| Compound | Space group | System | Functional | Remark | Result | experiment |
|---|---|---|---|---|---|---|
| MgZn2S3 | Imm2 | - | r2SCAN+D3(BJ)-ATM | - | calculated electronic band gap 3.15 eV | - |
| PtRu | I41/amd, #141 | - | GGA-PBEsol | - | in-plane ρλ product 4.863 10⁻¹⁶ Ω m²; ρλ product along [001] 9.011 10⁻¹⁶ Ω m² | - |
| C2Ge3Sn | P3m1, #156 | pressure: 5 GPa | LDA | without LO-TO splitting | ω_max(Γ) 679 1/cm | - |
| WNi2 | Immm | - | GGA-PBEsol | - | average DOS within approximately ±0.2 eV of the Fermi level 0.606 states/eV per atom; ⟨vF⟩ 4.129 10⁵ m/s; Voigt–Reuss–Hill shear modulus 115.3 GPa; aggregate Young's modulus Y (VRH) 304.2 GPa; VRH Poisson's ratio 0.318; longitudinal wave velocity of the polycrystalline aggregate 5.585 km/s | - |
| AsBInN | R3m, #160 | +3% shear deformation between [1-100] and [0001] | HISS | doubtful | calculated smallest valence-to-conduction band gap at the same k-point 0.505 eV | - |
| BInTaTi2 | P4/mmm, #123 | - | r²SCAN | - | ΔHf -0.34 eV/atom | - |
| Li2ZnSnSeTe3 | Cm | - | GGA-PBEsol | - | orientationally averaged effective hole mass (harmonic average) 0.425 m0; Voigt–Reuss–Hill shear modulus 12.05 GPa; aggregate Young's modulus Y (VRH) 32.03 GPa; VRH Poisson's ratio 0.329; longitudinal wave velocity of the polycrystalline aggregate 3.143 km/s | - |
| In4PSb3 | R3m, #160 | - | PET-OMAD-S (machine-learned potential) | - | bulk modulus 45 GPa | - |
| marcasite-type N2Ru | - | - | r²SCAN | doubtful | ΔHf 0.26 eV/atom | - |
| MoP2 | C2/m, #12 | +1.5% (001) biaxial strain | r2SCAN+D3(BJ) | - | calculated electronic band gap 0.00 eV | unstrained MoP2 (orthorhombic Cmc21): band gap = 0 eV (metallic, no gap) |
| B8 MgTe | - | +4.5% shear deformation between [1-100] and [11-20] | HSE | - | calculated electronic band gap 1.48 eV | unstrained MgTe (phase not stated): band gap = 3.49 eV |
| BaGa3In | I-4m2, #119 | +2% (001) biaxial strain | rev-vdW-DF2 | - | average DOS within approximately ±0.2 eV of the Fermi level 0.302 states/eV per atom; E_strain 4.000 meV atom⁻¹; mean biaxial stress (tension positive) 1.284 GPa | - |
| AsCd2Sb3SiSn | P1, #1 | - | r²SCAN | - | ΔHf -0.07 eV/atom | - |
| CrTa2Ti2 | P-1, #2 | - | HSE | - | average DOS within approximately ±0.4 eV of the Fermi level 0.840 states/eV per atom | - |
| F4HLi5 | R-3m, #166 | +1% (0001) biaxial strain | RS-DDH | - | calculated electronic band gap 8.68 eV | - |
| AgH6LiNaRh | P3m1, #156 | - | r²SCAN | - | ΔHf -0.25 eV/atom | - |